First-principles data

Formula  Space group  Method  Cell volume per atom [Å^3/atom]  measured
trirutile-type lithium hexafluorogermanate  -  hybrid DFT (HSE06)  10.4  Li2GeF6 (P321): volume = 10.48 Å³/atom (diffraction)
YNiO3 (yttrium nickelate)  Pnma  CHGNet 0.3.0 (machine-learned potential)  11.1  -